| Formula | Space group | Case | observed | Functional | Result |
|---|---|---|---|---|---|
| Si: silicon with 3 H added, structure 31f19c | - | - | - | PBEsol | energy from the start -0.23 eV |
| OsZn₂H₆ | Fm3̄m, #225 | - | - | r2SCAN meta-GGA | volume 7.7 Å³ per atom |
| CuZn₂Te₃ | Cmc2₁, #36 | - | - | DFT (PBE) | density 5.68 g/cm³; energy above competing phases 46 meV/atom; cohesive energy 2.45 eV/atom; states at Fermi level 0.46 per eV per atom |
| TlZn₂TaO₆ | R3, #146 | - | - | r²SCAN+rVV10 | energy of formation -1.95 eV per atom |
| nickel disulfide | C2/c, #15 | (112) facet, treated as non-magnetic | - | r²SCAN+rVV10 | surface energy 0.64 J/m² |
| Pb₂LuNbO₆ | R3, #146 | - | - | r2SCAN meta-GGA | energy of formation -2.52 eV per atom |
| Ba₂NbO₄ | I4/mmm, #139 | treated as non-magnetic | - | r²SCAN+rVV10 | density 6.43 g/cm³; cohesive energy 6.32 eV/atom; states at Fermi level 0.383 per eV per atom |
| Rb2PtH6 | P63mc | - | - | r2SCAN meta-GGA | density 4.22 g/cm³; energy above competing phases 19 meV/atom; cohesive energy 2.81 eV/atom |
| YAsS | P2₁/m, #11 | treated as non-magnetic | - | r2SCAN meta-GGA | energy of formation -1.79 eV per atom |
| Nd₂TeS₂ | P3̄m1, #164 | - | volume = 28.33 Å³/atom (diffraction) | r²SCAN+rVV10 | volume 28.8 Å³ per atom |
| TlHf2Te4 | P-3m1 | no spin | - | r²SCAN+rVV10 | volume 30.4 Å³ per atom |
| BaReOsP₂ | I4̄m2, #119 | - | - | r2SCAN meta-GGA | density 9.41 g/cm³; energy above competing phases 36 meV/atom; cohesive energy 5.60 eV/atom; states at Fermi level 0.48 per eV per atom |
| BaZnBr4 | Pbcn | - | - | r²SCAN+U, scaled to measurement | energy of Mn²⁺'s emission from r2SCAN+U 2.06 eV |
| CuKrBr | P4/nmm, #129 | - | - | DD-r²SCANH with spin-orbit coupling | theoretical band gap 4.90 eV |
| Zr2AsTe2 | R-3m | (0001) surface | - | r²SCAN+rVV10 | surface energy 0.19 J/m² |
| Sr₃YGaO₆ | R3̄c, #167 | ion: Cu, by: interstitial, directions: 1 | - | r²SCAN (on a learned potential's structures, which DFT didn't relax again where its forces were small, with any size correction from that potential's own relaxations) | migration barrier for interstitial Cu 1.13 eV |